First-principles data

Crystal, Space group, Method, E_f [eV per atom], experiment
TcKCsI6, P312, r2SCAN+rVV10, -0.82, -
VRh5In4, P4/mmm, r²SCAN, -0.47, -
CuPt12Mg3, P4/mmm, r²SCAN, -0.50, -
Rb2Tl2PoO6, C2/m, r²SCAN, -1.11, -
SnNi7Sb2, I4/mmm, r²SCAN, -0.07, -
Co3LuP2, Pmmn, r²SCAN, -0.89, -
K2NaLaBr6, P21/c, r2SCAN+rVV10, -2.06, -
Tl2K6Sb3, C2/c, r2SCAN+rVV10, -0.52, -
CuAgZn, P4/nmm, r²SCAN, -0.05, -
Sn2MgSr, Pnma, r²SCAN, -0.47, -
hexagonal Laves phase Al2Zr, -, r²SCAN, -0.61, "formation enthalpy -147 kJ/mol, or -0.508 eV per atom (give or take 0.024, at 298 K, from a review of thermodynamic studies)"
Zn4Ta2O9, P-1, r²SCAN, -2.30, -
HfLa2CaAs4, P2/m, r2SCAN+rVV10, -1.52, -
InPt6Sb, P4/mmm, r²SCAN, -0.33, -
WZr6Te2, P-62m, r²SCAN, -0.45, -
Ca4Rh4Si3, C2/c, r²SCAN, -0.85, -
TaAc2KO6, C2/m, r²SCAN, -3.33, -
Mg5Y4Ca, P4/mmm, r²SCAN, -0.11, -
Ni2Y2La, C2/c, r²SCAN, -0.24, -
K4MnNp3O12, Im-3m, r2SCAN+U, -2.69, -
C16H17NO3S, P-1, r2SCAN+rVV10, -0.20, -
NaSi3As3, Pbam, r²SCAN, -0.27, -
PtSrO3, P63mc, r²SCAN, -1.66, -
AuLaBaS3, Pnma, r2SCAN+rVV10, -1.88, -